First-principles data

[PET-MAD-S 1.6 (machine-learned potential)] ScAl3N4 (No. 156), (0001) biaxial strain, ε = +1%: mean lattice thermal conductivity at 300 K = 81.45 W/(m K), lattice thermal conductivity across the c axis at 300 K = 102.0 W/(m K), lattice thermal conductivity along the c axis at 300 K = 40.42 W/(m K), mean lattice thermal conductivity at 300 K with a single isotope of each element = 81.50 W/(m K)
[PET-OMAD-S (machine-learned potential)] Zr3V2Zn (No. 123) (remark: not the ground state): volume = 17.7 Å³/atom
[MS0] YLuTa2O8 (C2) (remark: doubtful): mean electron mass = 1.46 m_e
[DFT-r2SCAN] K2HgSiS3Se (No. 8): energy of formation = -0.94 eV/atom
[rev-vdW-DF2] SiCl4 (No. 121) (remark: without LO-TO splitting): top optical phonon = 574 cm-1
[DFT-HSE06] HfZr2Cu (P4/mmm), -0.8% biaxial strain in the (001) plane (remark: without LO-TO splitting): top optical phonon = 173 cm-1
[DFT-PBEsol] InGa2BAs3P (No. 8): lowest optical phonon at the zone centre (negative if imaginary) = 44.70 cm⁻¹
[DD-RSH-CAM] LiSrP (No. 194): calculated band gap = 2.11 eV
[r²SCAN+rVV10] Ce2Ru2Zn (No. 71) (remark: doubtful: it includes the strain energy of another functional's geometry): energy of formation = -0.36 eV/atom
[DFT (LDA)] SrMn2Bi2 (No. 164) (remark: not the ground state; doubtful: it includes the strain energy of another functional's geometry): energy of formation = 0.33 eV/atom
[DFT-PBEsol] BaSrB2O5 (P1) (remark: doubtful): hole mass (harmonic mean over directions) = 3.310 m_e
[MS1] SrLaAuS3 (No. 63) (remark: doubtful: it includes the strain energy of another functional's geometry): energy of formation = -1.69 eV/atom
[DFT-HSE06] CdZn2SeTe2 (No. 3), [010] axis strained uniaxially by +2.4%: calculated smallest direct gap = 1.110 eV, energy relative to the unstrained cell = 3.040 meV/atom, uniaxial stress, positive in tension = 1.588 GPa
[DFT-PBEsol] monoclinic wolframite-type CuWO4 (No. 13) (remark: not the ground state; without LO-TO splitting): top optical phonon = 866 cm-1; vs observed: CuWO4 (P-1): highest zone-centre phonon 906 cm⁻¹ (single crystal, Raman scattering)
[SCAN+rVV10] CaF2-type CoSi2: density of states within about 0.2 eV of the Fermi level = 0.321 states/eV per atom, mean Fermi velocity = 7.950 10⁵ m/s
[DFT-PBEsol] VIr3 (Pm-3m), +3% uniaxial strain along [001] (remark: doubtful): energy relative to the unstrained cell = 15.98 meV/atom
[DFT-r2SCAN] Cd4Hg2SSe5 (P3m1): mean electron mass = 0.05 m_e
[r²SCAN+D3(BJ)+SOC] TaRh2B4 (No. 71), [001] axis strained uniaxially by -1.5%: volume = 9.3 Å³/atom
[DFT-HSE06] Sc3AgGa2 (No. 123): lowest optical phonon at the zone centre (negative if imaginary) = 84.53 cm⁻¹
[GW (G₀W₀@PBEsol)] AsPO4 (No. 63): calculated smallest direct gap = 6.213 eV
[DFT-PBEsol] Hg2Zn5STe6 (No. 160): shear modulus (Hill average) = 19.60 GPa, Young's modulus (Hill average) = 51.84 GPa, elastic constant C11 = 75.73 GPa, elastic constant C12 = 34.22 GPa, elastic constant C13 = 31.70 GPa, elastic constant C33 = 92.84 GPa
[DFT-r2SCAN] CoCN2 (No. 194), (0001) biaxial strain, ε = -1%: density of states within about 0.2 eV of the Fermi level = 0.329 states/eV per atom, energy relative to the unstrained cell = 1.445 meV/atom, mean in-plane stress, positive in tension = -2.650 GPa
[DFT-PBEsol] CaMgTl2Br5Cl (P1): transverse speed of sound in a polycrystal = 1.216 km/s, elastic Debye temperature = 130.6 K
[HISS] AuGaSe2 (No. 115): volume = 24.2 Å³/atom
[EAM (force field)] NiAu2 (No. 139): elastic constant C44 = 59.35 GPa, Poisson's ratio (Hill average) = 0.391, longitudinal speed of sound in a polycrystal = 3.487 km/s, transverse speed of sound in a polycrystal = 1.478 km/s, elastic Debye temperature = 201.4 K
[DFT-HSE06] Ta3W2Mo (No. 123): lowest optical phonon at the zone centre (negative if imaginary) = 57.93 cm⁻¹
[DFT-r2SCAN] SrNiAuZn (No. 160): density of states within about 0.2 eV of the Fermi level = 0.426 states/eV per atom, mean Fermi velocity = 5.725 10⁵ m/s
[DFT-HSE06] BaNiGe (P4/nmm) (remark: doubtful: it includes the strain energy of another functional's geometry): energy of formation = -0.46 eV/atom
[DFT-PBEsol] SnO2 (No. 62): energy of formation = -1.61 eV/atom; vs observed: SnO2 (cassiterite, P42/mnm): formation enthalpy -580.8 kJ/mol (298.15 K)
[DFT-r2SCAN] NbPtCu4 (F-43m): lattice constant a = 6.756 Å, density = 11.68 g/cm³, mean distance to the nearest neighbour = 2.524 Å, shortest distance from Pt to its first shell of neighbours = 2.800 Å, longest distance from Pt to its first shell of neighbours = 2.925 Å
[HISS] Ba2AgCu (No. 160): lowest optical phonon at the zone centre (negative if imaginary) = 46.12 cm⁻¹
[optB88-vdW] TiNiPtAl (No. 216), at 8 gigapascals: volume = 13.6 Å³/atom